Compound, Space group, lab value, Method, Result
perovskite potassium vanadium trifluoride, Pm-3m, -, r2SCAN+U, maximum local magnetic moment 2.26 Bohr magnetons; net magnetization 0.00 T; min(E_non-FM) − EFM -37 meV per magnetic atom
AsCrCuO5, C2/c, -, DFT-r2SCAN, maximum local magnetic moment 2.42 Bohr magnetons; net magnetization 0.25 T; min(E_non-FM) − EFM -27 meV per magnetic atom
Lu2NpPt5Sc2, Cmcm, -, DFT-PBEsol, maximum local magnetic moment 3.23 Bohr magnetons; net magnetization 0.00 T; spin polarization ratio at the Fermi energy (absolute value) 0.0 %; min(E_non-FM) − EFM -13 meV per magnetic atom
double perovskite CrO6OsSr2, R-3, "ordered moment = 2.03 μB (for Cr, 2 K, neutron powder diffraction), saturation moment per atom = 0.022 μB (polycrystal, 4.5 K, vibrating-sample magnetometry up to 35 T)", PBE+U, maximum local magnetic moment 2.30 Bohr magnetons; net magnetization 0.00 T; min(E_non-FM) − EFM -206 meV per magnetic atom